Simulation summary

SnGe (C2/m, #12) (under biaxial strain of -2.4% in the (010) plane) was studied in DFT-r2SCAN, where its atomic volume equals 22.3 Å³/atom.
Within MACE-MPA-0 (machine-learned potential), Sc6Ru4CuAu (I4/mmm, #139) is found to have an atomic volume of 17.3 Å³/atom.
W2S3 (P2_1/m, #11) (under biaxial strain of +0.5% in the (001) plane) was studied in DFT-PBEsol, where its atomic volume equals 16.1 Å³/atom.
cubic NaTaO3 (Pm-3m, #221) was studied in DFT-PBEsol, where its atomic volume equals 12.3 Å³/atom. Experiment gives NaTaO3 (Pm-3m) a volume of 12.15 Å³/atom (diffraction).
Co4NiCu3 (R-3m, #166) was studied in DFT-PBEsol, where its atomic volume equals 10.7 Å³/atom.
CrRh2Te4 (C2/m) (-3% biaxial strain in the (100) plane) was studied in DFT-PBEsol, where its atomic volume equals 21.1 Å³/atom.
Within DFT-PBEsol, Ta2W2Ru (I4/mmm, #139) is found to have an atomic volume of 16.0 Å³/atom.
Within PET-MAD-S 1.6 (machine-learned potential), Sc5AgSe8 (I-4, #82) is found to have an atomic volume of 23.7 Å³/atom.
Within PET-OMat-S (machine-learned potential), CrFe2Ni5 (I4/mmm, #139) is found to have an atomic volume of 11.2 Å³/atom.
Within DFT-HSE06, Zr4PtIn3 (P4/mmm) is found to have an atomic volume of 20.9 Å³/atom.
Within DFT-r2SCAN, WMo7 (Fm-3m, #225) is found to have an atomic volume of 15.9 Å³/atom.
Within DFT-PBEsol, BaSrBiSbO6 (F-43m, #216) is found to have an atomic volume of 15.4 Å³/atom.
Within r²SCAN+rVV10, LaCrCl2F4 (I4/mmm) (spins alternating (101) planes) is found to have an atomic volume of 22.7 Å³/atom.
CrPt4Au3 (I4/mmm) was studied in DFT-PBEsol, where its atomic volume equals 15.4 Å³/atom.
TaNb2WCo8 (P3m1, #156) was studied in DFT-HSE06, where its atomic volume equals 12.1 Å³/atom.
Within vdW-DF2, KNCO (R3m, #160) is found to have an atomic volume of 20.0 Å³/atom.